Simulation summary

Calculations on Mn2V3F12 (C2) with r2SCAN+U (remark: the magnetic order is undecided) yield a magnetic moment per atom of 0.00 μB per atom. With PBE, we obtain for NbIrSi (Pnma) a G of 122 GPa and a tensile modulus of 314 GPa. With r2SCAN+rVV10, we obtain for Cs₄HgSb₂ (R-3m) a volumetric mass density of 4.33 g/cm3, a decomposition energy (negative if stable) of -42 meV atom⁻¹ and an atomisation energy per atom of 1.94 eV per atom. Calculations on TiNbMo (P4/nmm) with r²SCAN yield a largest local moment of 0.33 Bohr magnetons, a magnetization of 0.00 T, a spin polarization ratio at the Fermi energy (absolute value) of 0.0 % and a FM stabilisation energy against the most favourable competing order of -2 meV per magnetic atom. Measurements on MgCO3 (R-3c) find a volume of 9.32 Å³/atom (diffraction). Calculations on magnesite (MgCO3) (R-3c) with r²SCAN yield a cell volume per atom of 9.2 Å³/atom. Experimentally, Na3Fe2S4 (Pnma) has a volume of 21.00 Å³/atom (diffraction). With r2SCAN+rVV10, we obtain for Na₃Fe₂S₄ (Cm) a cell volume per atom of 21.8 Å³/atom. With r2SCAN+rVV10, we obtain for Na2AuAs (Cmcm) a cell volume per atom of 22.0 Å³/atom. Calculations on InGePN₄ (I-4) with r²SCAN yield a cell volume per atom of 12.4 Å³/atom.